Calculated properties

According to SCAN, Ti2PtNiCu2Al2 (P-4m2) (remark: doubtful: the average over energy may be far from the value at the Fermi level itself, and can even change the other way) has a N(E) within ~0.2 eV of E_F of 0.426 states/eV per atom. According to GFN1-xTB (tight binding), SiGe (P3m1) ((0001) plane strained biaxially by +4.5%) has an E_strained − E_unstrained of 40.98 meV atom⁻¹ and a mean in-plane stress (negative in compression) of 5.627 GPa. At the optB88-vdW level, Cu2VS4 (P-42m) shows a C33 of 28.69 GPa, a C44 of 4.28 GPa and a Hill-averaged Poisson ratio of 0.314. According to HSE06, LuCo2Ge2 (I4/mmm) has a N(E) within ~0.2 eV of E_F of 0.223 states/eV per atom. At the r2SCAN level, Mg3Al2O6 (R3m) shows a lowest Γ-point phonon frequency excluding acoustic modes (imaginary reported as negative) of 85.48 1/cm. According to SevenNet-0+D3(BJ) (machine-learned potential), NbIO4F2 (P1) has an incompressibility of 20 GPa. At the r2SCAN level, 2H-copper gallium oxide shows an ω_max(Γ) of the simulation cell of 769.7 1/cm. According to WC, Al3As2Sb (I-4m2) (remark: doubtful: it includes the strain energy of another functional's geometry) has an E_f of -0.33 eV atom⁻¹. At the PET-OMat-S+D3(BJ) (machine-learned potential) level, Sn2PtS4Se2 (C2/m) ((100) in-plane biaxial strain of +1%, no out-of-plane cell relaxation) (remark: without LO-TO splitting) shows a maximum zone-center phonon frequency (no LO-TO splitting) of 321 1/cm. At the PBEsol+DMFT level, LaTiNiAs2 (I-4m2) shows a largest persistent d-electron local moment in the paramagnet of 0.221 μ_B, a maximum equal-time d-shell moment of 1.623 μ_B and a mass enhancement factor of 1.187. According to HSE06, In2AlPSb2 (Imm2) has a computed bandgap energy of 0.70 eV. At the PBEsol+D3 level, LuBrI2 (P21/m) shows a computed bandgap energy of 2.36 eV. At the r2SCAN level, Ba2CaRuSe6 (I4/m) shows a V/N of 27.6 Å³/atom. As measured, unstrained NbIr (phase not stated) has a band gap of 0 eV (a metal, no gap). According to N12, NbIr (P4/mmm) ((110) plane strained biaxially by +0.8%) has a computed bandgap energy of 0.00 eV. At the r2SCAN level, TiMoNi2Zn2 (P-3m1) shows a N(E) within ~0.2 eV of E_F of 0.371 states/eV per atom, a direction-averaged Drude plasma frequency of 3.053 eV, a Drude ħω_p (ab-plane component) of 3.007 eV, a free-carrier plasma energy in the c direction of 3.144 eV, a (ρλ)_avg over directions of 19.92 10⁻¹⁶ Ω m² and a (ρλ)_ab of 20.04 10⁻¹⁶ Ω m². According to HSE06, MgCd2S2Te (P3m1) (+4.5% biaxial strain in the (0001) plane, other dimensions held) has a lowest Γ-point phonon frequency excluding acoustic modes (imaginary reported as negative) of 38.71 1/cm. According to HSE12s, Zr2CuB2 (Cmmm) (same cell size and shape as Ti2CuB2) has a N(E) within ~0.2 eV of E_F of 0.286 states/eV per atom. In experiments on LuNiSb (F-43m) at ambient pressure, the thermal conductivity is 5.9 W/(m K) (polycrystal, 300 K, less the electrons' part, laser flash). At the PBEsol level, half-Heusler LuNiSb (at a pressure of 8 GPa) shows a lowest Γ-point phonon frequency excluding acoustic modes (imaginary reported as negative) of 179.7 1/cm, a mean κ_lat (T = 300 K) of 18.72 W/(m·K) and a direction-averaged lattice contribution to the thermal conductivity at 300 K with every element isotopically pure of 19.00 W/(m·K). According to HSE12, ZrCu2Ni2Ga (Imm2) ((001) plane strained biaxially by +0.5%) has a V/N of 13.4 Å³/atom. At the rVV10 level, Pd5InAs (P4/mmm) shows an E_f of -0.42 eV atom⁻¹. At the PBEsol level, CsRbLi4Cl6 (C2/m) shows an ε(0) of 12.1. At the PBE0 level, Na3AgBr3I (Pm-3m) shows a computed bandgap energy of 3.48 eV. At the PBEsol level, MoFe5 (C2/m) shows a V/N of 11.6 Å³/atom. According to r2SCAN, KLi2VO4 (I-42m) (at a pressure of 2.5 GPa) has a V/N of 11.9 Å³/atom.